First-principles data

- NbSe2 (niobium(IV) selenide), 2D slab, cell parameters taken from MoSe2: GFN1-xTB (tight binding) (remark: without LO-TO splitting) highest Γ-point phonon frequency 249 cm⁻¹
- BaSrMn2O6 (Fm-3m): PET-OMat-S (machine-learned potential) (remark: not the ground state; without LO-TO splitting) highest Γ-point phonon frequency 516 cm⁻¹
- MgCd2SSe2 (P-3m1), cell parameters taken from MgPb2SSe2: DFT (r2SCAN) (remark: without LO-TO splitting) highest Γ-point phonon frequency 232 cm⁻¹
- ordered KCl0.5Br0.5 (R-3m): DFT (LDA) (remark: without LO-TO splitting) highest Γ-point phonon frequency 161 cm⁻¹
- GeIn2S2Te2 (Imm2): SevenNet-l3i5 (machine-learned potential) (remark: without LO-TO splitting) highest Γ-point phonon frequency 284 cm⁻¹
- ordered MoSe1.25Te0.75 (Pm), ε_biax = -1.5% in the (001) plane, all other strains zero: r²SCAN+D3(BJ)-ATM (remark: without LO-TO splitting) highest Γ-point phonon frequency 340 cm⁻¹
- α-Ti (P63/mmc): revPBE (remark: without LO-TO splitting) highest Γ-point phonon frequency 176 cm⁻¹
- TiVW (Imma): PET-OMat-S (machine-learned potential) (remark: without LO-TO splitting) highest Γ-point phonon frequency 366 cm⁻¹
- ScGaN2 (R-3m), +0.5% biaxial strain in the (0001) plane: DFT (PBE) (remark: without LO-TO splitting) highest Γ-point phonon frequency 613 cm⁻¹
- cubic vanadium(IV) carbide, (001) biaxial strain, ε = -1.6%: PET-MAD-S 1.6 (machine-learned potential) (remark: without LO-TO splitting) highest Γ-point phonon frequency 569 cm⁻¹
- ordered CoNiSi3.5Ge0.5 (Fmm2): PET-OMat-S (machine-learned potential) (remark: without LO-TO splitting) highest Γ-point phonon frequency 383 cm⁻¹
- Mg2SiO4 (dimagnesium silicate) (P-3m1), ε_biax = +3% in the (10-10) plane, all other strains zero: DFT (PBEsol) (remark: without LO-TO splitting) highest Γ-point phonon frequency 901 cm⁻¹ [expt.: unstrained Mg2SiO4 (Fd-3m): highest zone-centre phonon = 834 cm⁻¹ (Raman)]
- In4GaBN6 (Cm): GFN1-xTB (tight binding) (remark: without LO-TO splitting) highest Γ-point phonon frequency 742 cm⁻¹
- ordered Nb0.5Ta0.5 (P4/mmm), cell parameters taken from HfTa: MACE-MPA-0 (machine-learned potential) (remark: without LO-TO splitting) highest Γ-point phonon frequency 128 cm⁻¹
- ZnHF (F-43m): DFT (PBE) (remark: doubtful; without LO-TO splitting) highest Γ-point phonon frequency 653 cm⁻¹
- rock-salt YAs (Fm-3m): DFT (PBE) (remark: without LO-TO splitting) highest Γ-point phonon frequency 177 cm⁻¹
- famatinite Ga0.75Al0.25As, (100) biaxial strain, ε = +0.5%: GFN1-xTB (tight binding) (remark: without LO-TO splitting) highest Γ-point phonon frequency 320 cm⁻¹
- PbGeCSi (R3m): SevenNet-l3i5 (machine-learned potential) (remark: without LO-TO splitting) highest Γ-point phonon frequency 783 cm⁻¹
- sphalerite zinc monoselenide: MS2 (remark: without LO-TO splitting) highest Γ-point phonon frequency 208 cm⁻¹ [expt.: highest zone-centre phonon = 205 cm⁻¹ (zinc blende, powder, 300 K, Raman scattering)]
- MgZnSe2 (P3m1): DFT (PBEsol) (remark: without LO-TO splitting) highest Γ-point phonon frequency 292 cm⁻¹
- Rb2SnBr3I3 (Fmm2): DFT (PBE) (remark: without LO-TO splitting) highest Γ-point phonon frequency 192 cm⁻¹
- MgAgCd2 (Fm-3m): DFT (PBE) (remark: without LO-TO splitting) highest Γ-point phonon frequency 190 cm⁻¹
- ZrN (zirconium(III) nitride) (Fm-3m), cell parameters taken from InN: DFT (PBEsol) (remark: without LO-TO splitting) highest Γ-point phonon frequency 441 cm⁻¹
- TlAlSb2 (P-4m2): DFT (PBEsol) (remark: without LO-TO splitting) highest Γ-point phonon frequency 289 cm⁻¹
- 1T-HfSe2 (P-3m1): DFT (LDA) (remark: without LO-TO splitting) highest Γ-point phonon frequency 220 cm⁻¹
- Th2Ag (I4/mcm): SevenNet-0 (machine-learned potential) (remark: without LO-TO splitting) highest Γ-point phonon frequency 134 cm⁻¹
- In2AlAsSb2 (P3m1): DFT (LDA) (remark: without LO-TO splitting) highest Γ-point phonon frequency 319 cm⁻¹
- Al2NP (P-6m2): PBE+D3(BJ) (remark: without LO-TO splitting) highest Γ-point phonon frequency 742 cm⁻¹
- Ga2S2Te (I4/mmm): PET-OMat-S (machine-learned potential) (remark: without LO-TO splitting) highest Γ-point phonon frequency 229 cm⁻¹
- Zn3SeTe2 (Imm2): DFT (PBE) (remark: without LO-TO splitting) highest Γ-point phonon frequency 198 cm⁻¹
- YSc2Ga2N5 (R3m): PET-OMat-S (machine-learned potential) (remark: without LO-TO splitting) highest Γ-point phonon frequency 655 cm⁻¹
- R8 Si (R-3), +1% biaxial strain in the (0001) plane, other dimensions held: SevenNet-0 (machine-learned potential) (remark: without LO-TO splitting) highest Γ-point phonon frequency 320 cm⁻¹ [expt.: unstrained Si (diamond cubic, Fd-3m): highest zone-centre phonon = 520 cm⁻¹ (single crystal, micro-Raman)]